According to r²SCAN+rVV10, tetragonal CdIn2SiAs4 in I-42m has a formation energy of -0.27 eV per atom.
According to r2SCAN meta-GGA, the (011) surface of Ti3H2 in Immm has a work function of 3.33 eV.
At the HSE06 hybrid DFT level, cubic potassium metaantimonate in Fd-3m shows a calculated band gap of 3.25 eV.
At the r2SCAN meta-GGA level, Ta4InC2 in Cmcm shows a bulk modulus of 224 GPa.
According to r2SCAN meta-GGA, Aurivillius-phase lead bismuth niobate in Cmc21 has a calculated least direct gap of 3.01 eV.
At the r2SCAN meta-GGA level, orthorhombic NbPtSi in Pnma shows a formation energy of -0.86 eV per atom.
According to r2SCAN meta-GGA, NdFeO3 in Pnma (remark: 4f moments left out) has a largest atomic moment of 3.80 μB, a magnetisation of 0.00 T and a lead of parallel spins over the best other order of -300 meV per magnetic atom. Experimentally, it has an ordered moment of 4.57 μB (for Fe, 43 K) and a saturation magnetisation of 0.00616 T (orthoferrite, weak net moment of canted antiferromagnet).
At the HSE06 with spin-orbit coupling level, monoclinic ScB3O6 in C2 shows a calculated band gap of 6.21 eV.
According to r2SCAN meta-GGA, Na4WO5 in P-1 has a shear modulus of 48 GPa and a Young's modulus of 116 GPa.
According to r2SCAN meta-GGA, triclinic IrSi29N40 in P1 has a density of 3.55 g/cm³, an energy above competing phases of 69 meV/atom and a cohesive energy of 5.94 eV/atom.
According to r²SCAN+rVV10, cubic Ca3CdSe4 in P-43m has a shear modulus of 6 GPa and a Young's modulus of 17 GPa.
At the r²SCAN+U level, monoclinic TlMoF4 in C2/c shows a bulk modulus of 30 GPa.
At the r2SCAN meta-GGA level, trigonal SmHf2N3 in P-3m1 shows a bulk modulus of 227 GPa.
At the r2SCAN meta-GGA level, Ca7Sn16IrO32 in P1 shows a bulk modulus of 78 GPa.
According to HSE06 hybrid DFT, tetragonal Pb16PdTi15O48 in I4mm has a calculated band gap of 2.19 eV.
According to r2SCAN meta-GGA, LiBaP in P63/mmc has a shear modulus of 31 GPa and a Young's modulus of 75 GPa.
According to DD-r²SCANH with spin-orbit coupling, low-temperature Ag7PS6 argyrodite has an excess of the least direct gap over the band gap by DD-r2SCANH of 0.00 eV.
According to r2SCAN meta-GGA, a (10-11)-oriented rhombohedral Sr2Mg2Ga15 surface in R-3m (remark: perhaps lowered by a distortion) has a surface energy of 0.55 J/m².
According to r²SCAN+rVV10, tetragonal Cd4TeSe3 in I-42m has a volume of 29.9 Å³ per atom.
At the r2SCAN meta-GGA level, a (111)-oriented cubic Cu6InO8 surface in Fm-3m shows an adsorption energy of whole O2 in r2SCAN of -0.64 eV.
At the r2SCAN meta-GGA level, the (010) surface of Mn4Rh3Ga2 in P-1 shows a surface energy of 1.59 J/m².
According to r2SCAN meta-GGA, a (210)-oriented tetragonal Zr4CoPd surface in P4/mcc (no spin) has a surface energy of 1.80 J/m².
According to r²SCAN+rVV10, orthorhombic Sc9Te2 in Cmc21 has a magnetic moment of 0.01 μB per atom.
At the r2SCAN meta-GGA level, a (123)-oriented kesterite Ag2ZnSiS4 surface (remark: perhaps lowered by a distortion) shows a surface energy of 0.53 J/m².
At the r2SCAN meta-GGA level, hexagonal InGa3Se4 in P63mc shows a density of 4.93 g/cm³, an energy above competing phases of 20 meV/atom and a cohesive energy of 3.30 eV/atom.
At the r²SCAN+rVV10 level, the (20-1) surface of Ge5Te7 in C2/m (remark: perhaps lowered by a distortion) shows a surface energy of 0.25 J/m².
According to r2SCAN meta-GGA, tetragonal GdCu9In2 in P4/mbm has a volume of 14.5 Å³ per atom.
According to a hybrid's calculation of manganese's light (HSE06 ΔSCF on r²SCAN+U's structure, scaled to measurement), tetragonal Cd4BeS5 in I-4 has an energy of Mn²⁺'s emission of 2.113 eV.
According to r2SCAN meta-GGA, a (012)-oriented orthorhombic silver selenide surface in Pnma (remark: perhaps lowered by a distortion) has a surface energy of 0.37 J/m².
According to HSE06 hybrid DFT, trigonal Ti2GeO6 in P-31m has a calculated least direct gap of 3.55 eV.
According to DD-r²SCANH with spin-orbit coupling, α-zinc pyrovanadate has an excess of the least direct gap over the band gap by DD-r2SCANH of 0.11 eV.
At the HSE06 hybrid DFT level, tetragonal Al2GeSe in I-42d shows a calculated band gap of 1.81 eV.